PNF2 (Cmc2_1) | r²SCAN+rVV10 | ρ: 2.61 g/cm³ | decomposition energy ΔEd (compound minus competing phases): -82 meV per atom | E_coh: 4.49 eV per atom; vs expt.: PNF2 (monoclinic, high-temperature form, P21/c): density 2.2 g/cm³ (pycnometry)
Pd6Fe (C2/m), V(Fe) (q = 0) defect, Fe-rich chemical potentials | r2SCAN | E_form: 1.99 eV
In2RbCsF6 (Pc) | r²SCAN+rVV10 | atomic volume: 20.3 A^3/atom
ordered W0.5Mo0.5Te2 (Pmmn), (0 1 0) slab | r²SCAN+rVV10 | surface formation energy: 0.19 J m⁻²
TiInSc7Mg2Te14Se2 (R3m) | r²SCAN+rVV10 | atomic volume: 30.9 A^3/atom
Ti3Y2O7S2 (Cmc2_1) | r2SCAN | K0: 106 GPa
UYO4 (R-3m) | HSE06 | computed energy gap: 2.71 eV
Cr6C5 (C2/m) | r2SCAN | ρ: 5.87 g/cm³ | decomposition energy ΔEd (compound minus competing phases): 38 meV per atom | E_coh: 5.33 eV per atom | DOS at the Fermi level: 0.47 per eV per atom
Ru3Th2La (P2/c) | r2SCAN | magnetic moment: 0.00 Bohr magnetons per atom
Re2Ca2NaCsO10 (P2_1/m) | r2SCAN | K0: 22 GPa
Ga2ZnSiAs4 (I-42m) | HSE06 | computed energy gap: 1.68 eV
Cd2HgTe2Se (Cmc2_1) | HSE06 | computed direct gap Eg^dir: 1.01 eV
AlYbSrLiSbSe2 (R-3m) | r2SCAN | K0: 47 GPa
Ta3Bi2RbCs2O12 (P2_1/m) | r²SCAN+rVV10, harmonic | lowest optical phonon frequency ω_opt(Γ) in r2SCAN (< 0 if imaginary): 15 1/cm | highest optical phonon frequency at the Gamma point calculated with r2SCAN without LO/TO splitting: 907 1/cm | ω_min at cell-doubling q-points (r2SCAN, negative if imaginary): 1 1/cm | largest imaginary phonon frequency (r2SCAN, given as negative, 0 if none): 0 1/cm | highest phonon frequency calculated with r2SCAN: 907 1/cm | r²SCAN mean phonon frequency: 298 1/cm
W2Ti3C4N (R-3m) | r2SCAN | ρ: 9.52 g/cm³ | E_coh: 7.38 eV per atom | DOS at the Fermi level: 0.37 per eV per atom
Fe5Sn2B (I4/mcm) | r2SCAN | magnetic moment: 1.56 Bohr magnetons per atom
BaTe3 (P-42_1m) | r²SCAN+rVV10 | computed energy gap: 1.08 eV
Lu2Si2O7 (P2_1/c) | r2SCAN | shear elastic modulus: 74 GPa | E-modulus: 191 GPa; vs expt.: Lu2Si2O7 (beta (type C), C2/m): Young's modulus 198 GPa (ceramic, 300 K, nanoindentation)
CuAu-ordered Ga0.5Al0.5As (P-4m2), (1 1 2) slab | r2SCAN (remark: on (112), with the saddle 0.44 eV below the gas) | energy barrier for dissociating gaseous NH3 on the surface (r²SCAN): 0.00 eV
Fe2As (Amm2) | r2SCAN | ρ: 7.74 g/cm³ | decomposition energy ΔEd (compound minus competing phases): 110 meV per atom | E_coh: 4.03 eV per atom | DOS at the Fermi level: 0.44 per eV per atom
RuCuSr2O6 (P4/mbm) | r2SCAN | E_form: -1.89 eV per atom
Zr12Li23N23 (P1), V(N) (q = 0) defect, N-rich chemical potentials | r2SCAN | E_form: 4.15 eV
SnMgSe2 (Pnma), Sb(Se) defect | the study of a defect (r²SCAN+rVV10, against HSE06's band edges, with one trapped carrier's self-interaction removed) | defect formation energy for a midgap Fermi level, minimized over the allowed atomic chemical potentials: 1.25 eV
Bi2BaS4 (R-3m), V(Bi) (q = 0) defect | r²SCAN+rVV10 | change in net spin moment caused by a single vacancy: 1 Bohr magnetons